First-principles data

When YHg2 (P6/mmm) is calculated with PET-OMat-S (machine-learned potential), the minimum optical phonon frequency ω_min at the Γ point (imaginary modes negative) is 25.77 cm-1. We ran r2SCAN+rVV10 on ordered MgS₀.₂Te₀.₈ (R3m, No. 160) and found that its me* is 0.27 mₑ. When Zn₄O₃S (I4̄2m, No. 121) (12 GPa) is calculated with r2SCAN+D3(BJ), the volume is 12 A^3/atom. When Ag₈TeF₆ (R3̄, No. 148) is calculated with MS1, the DOS within ~0.4 eV of EF is 0.156 states/eV per atom. When In₃Sc₄N₇ (Immm, No. 71) is calculated with r2SCAN meta-GGA, the minimum optical phonon frequency ω_min at the Γ point (imaginary modes negative) is 87.55 cm-1, the κl,avg (300 K) is 11.67 W/(m K) and the orientation-averaged phonon thermal conductivity at 300 K for isotopically pure material is 11.68 W/(m K). As measured, Mn3Ge (Pm-3m) has an ordered moment of 0.87 μB (powder, for Mn, saturation magnetisation per Mn). We ran HSE12s on L12 Mn3Ge (Pm-3m) and found that its DOS within ~0.2 eV of EF is 0.408 states/eV per atom, its spin polarization P close to the Fermi level is -45.88 % and its maximum local spin moment is 4.582 Bohr magnetons. We ran LAK on Au₂InSb (R3̄m, No. 166) and found that its DOS within ~0.2 eV of EF is 0.430 states/eV per atom and its Fermi-surface average of vF is 11.09 10⁵ m/s. When V₄WNb (F4̄3m, No. 216) (lattice parameters set to MnWV₄ values) is calculated with DFT (PBEsol), the DOS within ~0.2 eV of EF is 0.515 states/eV per atom. We ran PET-OMat-S (machine-learned potential) on ZnBe₃Se₄ (P4̄3m, No. 215) (2.5 GPa) and found that its minimum optical phonon frequency ω_min at the Γ point (imaginary modes negative) is 97.25 cm-1. We ran DFT (PBEsol) on Y3SeS2F3 (R32) and found that its static relative permittivity is 18. When ordered Cd₀.₂₅Hg₀.₂₅Zn₀.₅S (I4̄, No. 82) is calculated with DFT (PBEsol), the compression modulus is 69 GPa. We ran r2SCAN meta-GGA on Zr₂VSe₅S (Cm, No. 8) (remark: doubtful: it includes the strain energy of another functional's geometry) and found that its E_f is -1.3 eV atom⁻¹. When MnLiCsTe₂ (I4̄m2, No. 119) is calculated with LC-ωPBE (remark: not the ground state), the theoretical electronic band gap is 6.6 eV. We ran r2SCAN meta-GGA on Rh₂TiGe₂ (I4/mmm, No. 139) (+2% equibiaxial strain in (001)) and found that its minimum optical phonon frequency ω_min at the Γ point (imaginary modes negative) is 51.17 cm-1. When CaBa₂SbBr₂Cl (P4/mmm, No. 123) is calculated with HSE06 hybrid DFT, the theoretical lowest direct bandgap is 1.699 eV, the mh* (harmonic average over directions) is 0.319 mₑ, the Hill shear modulus is 15.48 GPa, the VRH Young's modulus is 38.69 GPa, the elastic stiffness coefficient c11 is 55.99 GPa and the elastic stiffness coefficient c12 is 6.86 GPa. When hexagonal SnMn₃ is calculated with WC, the magnetization M is 2.4 μB per atom. When ordered AlP₀.₅As₀.₅ (R3̄m, No. 166) (+0.8% equibiaxial strain in (0001)) is calculated with PET-OMat-S (machine-learned potential), the volume is 18 A^3/atom. We ran PET-OMAD-S (machine-learned potential) on Cu₇Si (Fm3̄m, No. 225) (uniaxial [110] strain of +1%) (remark: without LO-TO splitting) and found that its ω_max(Γ) is 277 cm-1. We ran HSE06 hybrid DFT on BaMg2AgGa (I4mm) (on the lattice of BaMg2InGa) and found that its DOS within ~0.2 eV of EF is 0.694 states/eV per atom. When AuZr₄Ge (I422, No. 97) is calculated with HSE06 hybrid DFT, the compression modulus is 125 GPa. We ran DFT-LDA on MgTa2O6 (Imm2) (remark: doubtful: it includes the strain energy of another functional's geometry) and found that its E_f is -3.2 eV atom⁻¹. When Zn₂BeCdS₄ (P3m1, No. 156) is calculated with TM (remark: doubtful: the cell isn't fully relaxed), the me* is 0.22 mₑ. When SnCdNa₂SeS₃ (P1, No. 1) is calculated with DFT (PBEsol), the compression modulus is 26 GPa. When chalcopyrite Ga₀.₅Al₀.₅P is calculated with DFT (PBEsol), the E − E(P4̄m2) is -0.92 meV/atom. When BaP3 (C2/m) is calculated with r2SCAN50, the theoretical lowest direct bandgap is 3.393 eV. When Ga₃PAsSb (Cm, No. 8) is calculated with DFT (PBEsol), the mh* (harmonic average over directions) is 0.074 mₑ, the Hill shear modulus is 40.98 GPa, the VRH Young's modulus is 102.0 GPa, the polycrystalline Poisson's ratio ν (Hill average) is 0.244 and the empirical-model Hv is 6.188 GPa. When Zr₂ScAl (Pmm2, No. 25) is calculated with optB88-vdW, the theoretical electronic band gap is 0.0 eV. When IrAl₂ (Pmmm, No. 47) is calculated with BEEF-vdW, the volume is 14 A^3/atom. When V₄SiS₈ (F4̄3m, No. 216) is calculated with HSE06 hybrid DFT, the theoretical electronic band gap is 0.0 eV. When YCuSi (P4/nmm) is calculated with r2SCAN meta-GGA, the E_f is -0.7 eV atom⁻¹. We ran DFT-LDA on Zn₂Mg₂Ba (I4/mmm, No. 139) and found that its theoretical electronic band gap is 0.0 eV. We ran SOGGA on RbTlIn2Se2 (P-1) and found that its volume is 30 A^3/atom.